Simulation summary

Q: What does GGA-PBEsol give for monoclinic CuLaMg (C2/m) (under an applied pressure of 2 GPa)?
A: The volume is 22.7 Å³/atom.

Q: What does r²SCAN give for orthorhombic Cu₂HgS₄Sn (Ama2)?
A: The volume is 21.5 Å³/atom.

Q: What does PET-MAD-S 1.6 (machine-learned potential) give for VZnBi (I4/mmm)?
A: The volume is 19.2 Å³/atom.

Q: What does PET-OMat-S (machine-learned potential) give for tetragonal BaPPt₂ (I4₁/amd) (+1.5% (110) biaxial strain)?
A: The volume is 27.1 Å³/atom.

Task: estimate the GGA-PBEsol result for orthorhombic AuCdY₄Zn₂ (Pmm2) (+0.75% (100) biaxial strain).
Answer: volume 22.8 Å³/atom

Task: estimate the r²SCAN result for CaHgGe (P63mc).
Answer: volume 23.3 Å³/atom

Task: estimate the SevenNet-0 (machine-learned potential) result for monoclinic Br₂ClCs₂Hg₂I₃ (Pm) (-1.6% uniaxial strain parallel to [001]) (remark: doubtful: it relaxed to a cell whose proportions differ from the given one's by over 8%).
Answer: volume 49.7 Å³/atom

Task: estimate the r²SCAN result for monoclinic KOTl (C2/m).
Answer: volume 23.5 Å³/atom
Measurements on it find a volume of 23.41 Å³/atom (diffraction).

Q: What does PET-OMat-S (machine-learned potential) give for rhombohedral Fe₄Ga₂Ni (R3̄m) (+1.5% (0001) biaxial strain)?
A: The volume is 12.3 Å³/atom.

Q: What does LDA give for cubic iridium disulfide (IrS₂) (Pa3̄)?
A: The volume is 15.0 Å³/atom.
In the lab, IrS2 (Pnma) shows a volume of 16.54 Å³/atom (diffraction).

Task: estimate the GGA-PBEsol result for trigonal MgPb₃Se₆Sn₂ (P3m1) (-2% uniaxial strain parallel to [112̄0]).
Answer: volume 26.2 Å³/atom

Q: What does GGA-PBEsol give for monoclinic silver(II) oxide?
A: The volume is 13.3 Å³/atom.
As measured, it has a volume of 13.25 Å³/atom (diffraction).

Q: What does PET-MAD-S 1.6 (machine-learned potential) give for stillwellite-type lead borophosphate?
A: The volume is 11.9 Å³/atom.
In experiments on it, the volume is 11.55 Å³/atom (diffraction).

Task: estimate the SevenNet-0 (machine-learned potential) result for Al7N2P2As3 (Cm).
Answer: volume 18.1 Å³/atom

Q: What does GGA-PBEsol give for hexagonal AlN₂Nb₃ (P6₃/mmc) (-1% (0001) biaxial strain)?
A: The volume is 12.8 Å³/atom.

Task: estimate the GGA-PBEsol result for ZrCoNi2Al4 (P4/mmm).
Answer: volume 13.5 Å³/atom

Q: What does MACE-MPA-0 (machine-learned potential) give for orthorhombic CrPZr (Pnma)?
A: The volume is 14.8 Å³/atom.

Task: estimate the PET-OMat-S (machine-learned potential) result for Pb2CGe (R3m) (-0.75% uniaxial strain along [0001]).
Answer: volume 26.1 Å³/atom

Task: estimate the GGA-PBEsol result for tetragonal AuCl₆Cs₂H (I4/mmm).
Answer: volume 27.8 Å³/atom

Q: What does GGA-PBEsol give for monoclinic Cu₂Ge₄La₃ (C2/m) (+2.4% uniaxial strain parallel to [100])?
A: The volume is 22.0 Å³/atom.

Task: estimate the MACE-MPA-0 (machine-learned potential) result for Pd5Ni2Si2Ge2 (P3m1).
Answer: volume 15.1 Å³/atom

Task: estimate the r²SCAN result for monoclinic MoO₆Pb₃ (C2/m).
Answer: volume 15.5 Å³/atom

Q: What does GGA-PBEsol give for ilmenite nickel titanate (remark: not the ground state)?
A: The volume is 9.8 Å³/atom.
When NiTiO3 (R-3) is measured, the volume is 10.08 Å³/atom (diffraction).

Q: What does GGA-PBEsol give for monoclinic Al₇Ba₂InIr₂ (P2/m)?
A: The volume is 21.5 Å³/atom.